crystal  space group  case  functional  volume per atom [Å3/atom]  experiment
Ag₂AlGaS₄  No. 82  -  PET-OMAD-S (machine-learned potential)  20.8  -
GePd₂Si  No. 26  -  GGA-PBE  15.8  -
CNNbTa  No. 25  SL with (m, n) = (4, 4)  GGA-PBE  11.2  -
lanthanum yttrium oxide  No. 156  SL with (m, n) = (1, 1)  GGA-PBE  15.2  -
Mg2Pt2TlHgSi2  P3m1  2 + 2 superlattice  PET-OMAD-S (machine-learned potential)  19.6  -
SeTeZn₂  No. 115  -  Stillinger-Weber (force field)  25.6  -
Ge₂SSe₃Sn₂  No. 6  SL with (m, n) = (4, 4)  rev-vdW-DF2  24.9  -
GeNiRuSi  No. 1  SL with (m, n) = (4, 4)  GGA-PBE  13.2  -
C15 V₂Zr  No. 227  -  GGA-PBEsol  15.9  volume 17.01 Å³/atom (diffraction)
MoWRu4Co2  P-6m2  1 + 1 superlattice  GGA-PBE  13.7  -
In2AlGaAs4  Pm  2 + 2 superlattice  GGA-PBEsol  25.3  -
CNTa₂  No. 187  SL with (m, n) = (3, 3)  MACE-MPA-0 (machine-learned potential)  11.2  -
HfO₄Sn  No. 14  -  SevenNet-0 (machine-learned potential)  12.7  -
S₂Se₂SnZr  No. 156  -  PBE+D3(BJ)  23.6  -
HgSSeZn  No. 160  -  PBE+D3(BJ)  24.1  -
Ba₂Sb  No. 139  -  GGA-PBEsol  41.0  -
CGe₃PbSi₂Sn  No. 6  SL with (m, n) = (2, 2)  GGA-PBE  23.7  -
As₄CdMg₄Zn  No. 115  SL with (m, n) = (2, 2)  GGA-PBE  21.1  -
Cs2Sn2IBr4Cl  P4/mmm  2 + 2 superlattice  PET-OMat-S (machine-learned potential)  41.8  -
germanium disulfide  No. 72  -  LDA  23.7  GeS2 (I-42d): volume 22.88 Å³/atom (diffraction)
CsCuS2  Cmcm  -  PET-OMAD-S (machine-learned potential)  33.7  -
Al₂NP  No. 156  -  PET-MAD-S 1.6 (machine-learned potential)  14.9  -
VCoCuAl  P4mm  -  PET-OMat-S (machine-learned potential)  12.4  -
CdS₂Zn  No. 156  -  LDA  21.4  -
Heusler Co₂MnTi  -  -  PET-OMat-S (machine-learned potential)  12.5  -
AlCd₂Cu₂InMn₂  No. 99  SL with (m, n) = (2, 2)  GGA-PBEsol  15.2  -
Cs₂S₃Se₃Ta₂  No. 156  SL with (m, n) = (1, 1)  PET-OMat-S (machine-learned potential)  31.7  -
defect chalcopyrite Al₂HgS₄  -  -  MACE-MPA-0 (machine-learned potential)  23.4  volume 22.07 Å³/atom (diffraction)
α-titanium  No. 194  -  SCAN  17.2  volume 17.66 Å³/atom (diffraction)
MoNbS₂Se₂  No. 187  SL with (m, n) = (2, 2)  LDA  18.9  -
BiCd₂Cl  No. 187  -  PET-MAD-S 1.6 (machine-learned potential)  32.2  -
HfSi₂Ti  No. 14  SL with (m, n) = (2, 2)  CHGNet 0.3.0 (machine-learned potential)  16.1  -